ScInGe2Sb2Te8 [R3m] was studied in rev-vdW-DF2, where its D_calc equals 6.178 g/cm³, its mean nearest-neighbour (NN) spacing equals 2.938 Å, its lattice constant a equals 4.244 Å, its unit-cell parameter c equals 81.11 Å, its mean Sc–neighbor distance (6 nearest neighbors) equals 2.951 Å and its mean In–neighbor distance (6 nearest neighbors) equals 3.014 Å.
Within r²SCAN, FePSbSc3Y3 [Pm, monoclinic] is found to have a D_calc of 4.943 g/cm³, a mean nearest-neighbour (NN) spacing of 2.805 Å, a lattice constant a of 7.662 Å, a lattice parameter b of 3.993 Å, a unit-cell parameter c of 7.717 Å and an angle between the a and c axes of the conventional cell of 119.7 deg.
Within PBE, Na2MgMn3O8 [R-3m] is found to have a D_calc of 3.863 g/cm³, a mean nearest-neighbour (NN) spacing of 1.972 Å, a lattice constant a of 5.934 Å, a unit-cell parameter c of 15.36 Å and a mean Na–neighbor distance (3 nearest neighbors) of 2.137 Å.
Cd5O6Zn [P31m, trigonal] was studied in PBEsol, where its D_calc equals 6.479 g/cm³, its mean nearest-neighbour (NN) spacing equals 2.099 Å, its lattice constant a equals 6.166 Å, its unit-cell parameter c equals 5.632 Å and its mean Cd–neighbor distance (4 nearest neighbors) equals 2.198 Å.
ZrBr3Cl [P1] was studied in PBE+D3(BJ), where its D_calc equals 3.911 g/cm³, its mean nearest-neighbour (NN) spacing equals 2.504 Å, its lattice constant a equals 6.454 Å, its lattice parameter b equals 6.605 Å, its unit-cell parameter c equals 7.698 Å and its average nearest-neighbor distance for chlorine atoms equals 2.418 Å.
Within PBEsol, AsGa4Sb3 [P-43m, cubic] is found to have a D_calc of 5.518 g/cm³, a mean nearest-neighbour (NN) spacing of 2.554 Å, a lattice constant a of 6.004 Å, a mean As–neighbor distance (4 nearest neighbors) of 2.506 Å and a mean Sb–neighbor distance (4 nearest neighbors) of 2.632 Å.
Ag8KRbSe3Te3 [Pmm2, orthorhombic] was studied in PBEsol, where its D_calc equals 6.724 g/cm³, its mean nearest-neighbour (NN) spacing equals 2.790 Å, its lattice constant a equals 4.315 Å, its lattice parameter b equals 10.52 Å, its unit-cell parameter c equals 8.742 Å and its mean K–neighbor distance (4 nearest neighbors) equals 3.490 Å.
BrCl2CsPb perovskite [P4/mmm, tetragonal] was studied in r²SCAN, where its D_calc equals 4.254 g/cm³, its mean nearest-neighbour (NN) spacing equals 3.099 Å, its lattice constant a equals 5.672 Å, its unit-cell parameter c equals 5.957 Å, its mean Br–neighbor distance (2 nearest neighbors) equals 2.978 Å and its mean Cl–neighbor distance (2 nearest neighbors) equals 2.836 Å.
When Cu3Se4Ta (P-43m) is measured, a = 5.661 Å (single crystal, 298 K, single-crystal X-ray diffraction). sulvanite-type Cu3Se4Ta [P-43m, cubic] was studied in PBE, where its D_calc equals 6.044 g/cm³, its mean nearest-neighbour (NN) spacing equals 2.466 Å, its lattice constant a equals 5.738 Å and its mean Se–neighbor distance (4 nearest neighbors) equals 2.473 Å.
Within PBE, Li8Ge2SO7 [Pm] is found to have a D_calc of 2.914 g/cm³, a mean nearest-neighbour (NN) spacing of 1.886 Å, a lattice constant a of 5.457 Å, a lattice parameter b of 6.228 Å, a unit-cell parameter c of 5.796 Å and an angle between the a and c axes of the conventional cell of 94.10 deg.
Experiment gives CdP2 (I4122) a = 7.683, c = 4.46 Å (X-ray diffraction). Experiment gives CdP2 (α, Pna21) a density of 4.19 g/cm³ (single crystal, directly measured density). Within r²SCAN, CdP2 [I4_122, tetragonal] is found to have a D_calc of 4.303 g/cm³, a mean nearest-neighbour (NN) spacing of 2.345 Å, a lattice constant a of 7.750 Å, a unit-cell parameter c of 4.481 Å and a mean P–neighbor distance (4 nearest neighbors) of 2.417 Å.
Na2NbS6Ta [R3, rhombohedral] was studied in PBE, where its D_calc equals 3.889 g/cm³, its mean nearest-neighbour (NN) spacing equals 2.407 Å, its lattice constant a equals 6.701 Å, its unit-cell parameter c equals 16.87 Å and its mean Na–neighbor distance (6 nearest neighbors) equals 2.922 Å.